r2SCAN-L predicts that Ag6SnSb [P-6m2] has a DOS within ~0.4 eV of EF of 0.281 states/eV per atom.

SOGGA predicts that copper-site gallium in NiAs-type SnCu (1 out of 16) (remark: doubtful) has a DOS within ~0.4 eV of EF of 0.331 states/eV per atom.

GGA-PBEsol predicts that a neutral lithium-on-copper antisite defect in KLiCu2Cl4 [I222] (32 atoms per supercell, pure elements as reference) has a defect formation energy of -2.38 eV.

HSE06 gives a (11-20) film of Mg2LaZn2Sn2 (about 9 Å thick (on the ordered crystal's own axes)) a calculated VBM–CBM gap of 0.00 eV.

MS0 predicts that the (001) face of SiO2 [P21/c] (12.3 Å thick film) (remark: doubtful: it includes the strain energy of another functional's geometry) has a γ_surf of 0.67 J/m^2. Experiment gives SiO2 (amorphous) a mean surface energy of 0.259 J/m² (296 K, surface enthalpy, dried precipitated silica gel, heat of solution calorimetry).

GGA-PBEsol predicts that manganese-site molybdenum in MnGa2 [P4/mmm] (with 8.33% molybdenum) has a DOS within ~0.4 eV of EF of 0.525 states/eV per atom, a spin polarization near EF of 2.82 %, a net spin magnetic moment per cell of 12.96 Bohr magnetons and a maximum atom-resolved spin moment of 1.783 Bohr magnetons.

r²SCAN predicts that Pd7CuP2 [I4/mmm] has a calculated VBM–CBM gap of 0.00 eV.

r²SCAN predicts that yttrium-site barium in YCuO3 [Pnma] (1 out of 8) has a ΔE_sub of 5.25 eV.

GGA-PBEsol predicts that copper-site hafnium in β-CuCNS [R3m] (1 out of 8) has a calculated max. energy gap near EF of 0.976 eV and a calculated E_LUMO − E_HOMO of 0.080 eV. When undoped CuCNS (beta, hexagonal (rhombohedral), R3m) is measured, the band gap is 3.6 eV (powder, UV-visible absorption).

r²SCAN gives As substituting for P in Ba5SbP2 [Fmmm] (1 in 8) a ΔE_sub of -0.20 eV.

r²SCAN predicts that Se substituting for Te (3-fold site) in Sb4Te3 [R-3m] (16.7% Se) has a unit-cell edge length a of 4.287 Å, a c lattice constant of 43.06 Å, a doped-site bond distance d_avg, averaged over the 3 nearest neighbours of 2.853 Å and a relative change in volume per atom of -2.112 %.

r²SCAN gives the (001) face of V3SiC [Pnma] (16.7 Å thick film) a γ_surf of 2.86 J/m^2.

r2SCAN0 gives LaYMo2N6 [Pm] a calculated VBM–CBM gap of 3.20 eV.

r²SCAN gives CdHg4Se2Te3 [Cm] a unit-cell edge length a of 7.847 Å, a length of lattice vector b of 4.556 Å, a c lattice constant of 18.70 Å, a density of 7.298 g/cm^3, a mean nearest-neighbor separation of 2.755 Å and a mean nearest-neighbour (NN) distance of selenium for a coordination number of 4 of 2.722 Å.

BEEF-vdW gives tantalum-site titanium in TaPt2Ni [Pmmn] (1 out of 8) a DOS within ~0.4 eV of EF of 0.562 states/eV per atom.

HSEsol gives the (101) face of Ag9Cu [P4/mmm] (8.5 Å thick film) a DOS within ~0.2 eV of EF of 0.249 states/eV per atom.

HSE06 gives copper-site silver in YCu2O4 [C2/c] (1 out of 8) a DOS within ~0.4 eV of EF of 0.000 states/eV per atom, a net spin magnetic moment per cell of 4 Bohr magnetons and a maximum atom-resolved spin moment of 0.711 Bohr magnetons.

GGA-PBEsol predicts that Mg2Cd6TeSSe6 [P1] has an effective mass of electrons of 0.10 m₀.

r²SCAN gives titanium-site gold (site 2 of 2) in Ni3Ti-type TiPd3 (1 out of 12) a unit-cell edge length a of 5.526 Å, a c lattice constant of 8.976 Å, a doped-site bond distance d_avg, averaged over the 12 nearest neighbours of 2.821 Å and a relative change in volume per atom of 0.539 %.

GGA-PBEsol predicts that BaMgAsF [P4/nmm] has a calculated min. direct gap of 1.488 eV.

GGA-PBEsol predicts that the (001) surface of NpSb [Fm-3m] (9.2 Å film) has a DOS within ~0.2 eV of EF of 4.303 states/eV per atom, a spin polarization near EF of 97.16 % and a maximum atom-resolved spin moment of 3.677 Bohr magnetons.

r²SCAN predicts that tin-site antimony in Co4Ga3Sn [R-3m] (1 out of 4) has a ΔE_sub of 0.18 eV.

GGA-PBEsol predicts that LaYLu2O6 [Pmn21] has an optical transition energy (median) of 8.218 eV, an excess enthalpy over a mechanical mixture of Pnma LaLuO3 and Pnma YLuO3 of 3.744 meV atom⁻¹ and a hole effective mass (harmonic mean over directions) of 1.123 m₀.

PET-OMAD-S (machine-learned potential) gives scandium-site yttrium (next to 2 Cu and 10 Si) in Sc2CuSi3 [Fmmm] (1 out of 12) a ΔE_sub of -0.26 eV.